DFT results

formula & space group & system & functional & remark & result & measured \\
\hline
CoLi$_{7}$ & Fm$\bar{3}$m & - & HSE06 & not the ground state; doubtful & formation energy from the elements 0.05 eV atom⁻¹ & - \\
LaPt$_{2}$P & Cmmm & - & PBEsol & - & volume 19.1 A^3/atom & - \\
Sn4GeTe5 & I4/mmm & - & PBEsol & - & formation energy from the elements -0.24 eV atom⁻¹ & - \\
chalcopyrite CdSnP$_{2}$ & I$\bar{4}$2d & - & PBEsol & - & CBM effective mass 0.04 m_0 & electron mass = 0.035 m_e (density-of-states) \\
HfZrTaS$_{6}$ & P3m1 & P = 0.5 GPa & r2SCAN+rVV10 & - & DOS within ~0.2 eV of E$_{F}$ 0.288 states/eV per atom & - \\
ordered In$_{0.6}$Ga$_{0.4}$As$_{0.2}$Sb$_{0.8}$ & R3m & - & r2SCAN+rVV10 & - & DOS within ~0.2 eV of E$_{F}$ 0.025 states/eV per atom & - \\
γ-GaSe & - & P = 1.5 GPa & DD-r2SCANH & - & calculated E$_{gap}$ 1.92 eV & GaSe (R3m) at ambient pressure: band gap = 2.01 eV (295 K, photoluminescence peak) \\
ordered PtSi$_{0.25}$Ge$_{0.75}$ & Pm & - & MACE-MPA-0 (machine-learned potential) & without LO-TO splitting & highest optical phonon frequency at Γ 338 cm^-1 & - \\